We ran PET-OMat-S (machine-learned potential) on rhombohedral V4ZrN5 (No. 166) and found that its isotropic shear modulus μ (Hill approximation) is 115.4 GPa, its aggregate Young's modulus Y (VRH) is 302.4 GPa, its c11 is 384.0 GPa, its c12 is 172.1 GPa, its c13 is 226.4 GPa and its c33 is 388.0 GPa.

In experiments on ZnS (F-43m), the Young's modulus is 74.5 GPa (Cleartran grade). In experiments on ZnS (phase not stated), the Poisson's ratio is 0.29 (FLIR grade). In experiments on ZnS (sphalerite, F-43m), the shear modulus is 32.3 GPa (isotropic polycrystal average). When rock-salt ZnS (No. 225) is calculated with optB88-vdW, the isotropic shear modulus μ (Hill approximation) is 47.03 GPa, the aggregate Young's modulus Y (VRH) is 119.8 GPa, the c11 is 141.7 GPa, the c12 is 61.45 GPa, the c44 is 52.27 GPa and the Poisson's ratio from the Hill-averaged bulk and shear moduli is 0.274.

When orthorhombic InSc2N3 (No. 71) (keeping the YSc2N3 lattice) is calculated with PET-OMat-S (machine-learned potential), the isotropic shear modulus μ (Hill approximation) is 96.99 GPa and the aggregate Young's modulus Y (VRH) is 238.2 GPa.

When MgCu2-type BaPd2 is calculated with GGA-PBEsol, the isotropic shear modulus μ (Hill approximation) is 31.66 GPa, the aggregate Young's modulus Y (VRH) is 85.04 GPa, the c11 is 118.7 GPa, the c12 is 75.96 GPa, the c44 is 41.25 GPa and the Poisson's ratio from the Hill-averaged bulk and shear moduli is 0.343.

As measured, CdS (P63mc) has a shear modulus of 15 GPa and a Young's modulus of 42 GPa. When rock-salt CdS (Fm-3m) is calculated with r²SCAN, the isotropic shear modulus μ (Hill approximation) is 38.54 GPa, the aggregate Young's modulus Y (VRH) is 100.1 GPa, the c11 is 137.8 GPa, the c12 is 55.54 GPa and the c44 is 36.92 GPa.

We ran PET-OMat-S (machine-learned potential) on rhombohedral ordered Sn0.6Ge0.2Si0.2 (No. 160) and found that its isotropic shear modulus μ (Hill approximation) is 27.21 GPa, its aggregate Young's modulus Y (VRH) is 67.68 GPa, its c11 is 84.21 GPa, its c12 is 26.84 GPa, its c13 is 20.13 GPa and its c33 is 93.24 GPa.

We ran PET-OMat-S (machine-learned potential) on hexagonal MgGeN2 (No. 187) and found that its isotropic shear modulus μ (Hill approximation) is 65.93 GPa, its aggregate Young's modulus Y (VRH) is 170.8 GPa, its c11 is 185.7 GPa, its c12 is 137.1 GPa, its c13 is 74.30 GPa and its c33 is 316.3 GPa.

When orthorhombic HfZrTi2Si4 (No. 47) is calculated with PET-OMAD-S (machine-learned potential), the isotropic shear modulus μ (Hill approximation) is 42.65 GPa, the aggregate Young's modulus Y (VRH) is 114.9 GPa, the Poisson's ratio from the Hill-averaged bulk and shear moduli is 0.347, the longitudinal sound speed in the polycrystalline material is 5.372 km s⁻¹, the polycrystalline transverse sound velocity is 2.600 km s⁻¹ and the θ_D^el is 347.3 K.

In experiments on PbTe (Fm-3m), the shear modulus is 21.1 GPa (300 K, from measured sound speeds, ultrasonic pulse-echo), the Young's modulus is 54.1 GPa (300 K, from measured sound speeds, ultrasonic pulse-echo), the C11 is 108 GPa (303.2 K, measured by Houston et al.), the C12 is 7 GPa (single crystal, 300 K), the C44 is 13.43 GPa (rock salt, 300 K) and the Poisson's ratio is 0.26. When rock-salt PbTe is calculated with revPBE, the isotropic shear modulus μ (Hill approximation) is 22.81 GPa, the aggregate Young's modulus Y (VRH) is 56.35 GPa, the c11 is 95.10 GPa, the c12 is 5.60 GPa, the c44 is 14.01 GPa and the Poisson's ratio from the Hill-averaged bulk and shear moduli is 0.235.

We ran PET-OMat-S (machine-learned potential) on trigonal InAuSb2 (No. 156) and found that its isotropic shear modulus μ (Hill approximation) is 6.68 GPa, its aggregate Young's modulus Y (VRH) is 19.04 GPa, its c11 is 50.17 GPa, its c12 is 39.73 GPa, its c13 is 35.12 GPa and its c33 is 69.88 GPa.

We ran PET-OMat-S (machine-learned potential) on rhombohedral V2IrNiSi2 (No. 160) and found that its isotropic shear modulus μ (Hill approximation) is 30.69 GPa, its aggregate Young's modulus Y (VRH) is 86.51 GPa, its c11 is 220.3 GPa, its c12 is 113.9 GPa, its c13 is 134.2 GPa and its c33 is 235.8 GPa.

When cubic MgZnGa4O8 (No. 216) is calculated with MACE-MPA-0 (machine-learned potential), the isotropic shear modulus μ (Hill approximation) is 72.30 GPa, the aggregate Young's modulus Y (VRH) is 189.1 GPa, the c11 is 222.2 GPa, the c12 is 134.2 GPa, the c44 is 100.8 GPa and the Poisson's ratio from the Hill-averaged bulk and shear moduli is 0.307.

We ran PET-OMat-S (machine-learned potential) on β-MgPd3 (No. 221) and found that its isotropic shear modulus μ (Hill approximation) is 30.36 GPa, its aggregate Young's modulus Y (VRH) is 84.34 GPa, its c11 is 139.0 GPa, its c12 is 120.3 GPa, its c44 is 62.99 GPa and its Poisson's ratio from the Hill-averaged bulk and shear moduli is 0.389.

When orthorhombic PdPt2Ni2 (No. 44) is calculated with PET-OMat-S (machine-learned potential), the isotropic shear modulus μ (Hill approximation) is 60.51 GPa, the aggregate Young's modulus Y (VRH) is 165.3 GPa, the Poisson's ratio from the Hill-averaged bulk and shear moduli is 0.365, the longitudinal sound speed in the polycrystalline material is 4.396 km s⁻¹, the polycrystalline transverse sound velocity is 2.024 km s⁻¹ and the θ_D^el is 283.0 K.

Experimentally, CsBr (Pm-3m) has a shear modulus of 8.8 GPa (cubic, polycrystal, 293 K), a Young's modulus of 22 GPa, a C11 of 30.7 GPa, a C12 of 8 GPa (CsCl type) and a C44 of 7.6 GPa (300 K). We ran GGA-PBEsol on B2 CsBr and found that its isotropic shear modulus μ (Hill approximation) is 9.54 GPa, its aggregate Young's modulus Y (VRH) is 23.84 GPa, its c11 is 31.27 GPa, its c12 is 8.24 GPa and its c44 is 8.40 GPa.

We ran SevenNet-l3i5 (machine-learned potential) on rhombohedral TiTa3NbC5 (No. 160) and found that its isotropic shear modulus μ (Hill approximation) is 162.4 GPa, its aggregate Young's modulus Y (VRH) is 411.3 GPa, its c11 is 501.9 GPa, its c12 is 174.9 GPa, its c13 is 208.5 GPa and its c33 is 452.4 GPa.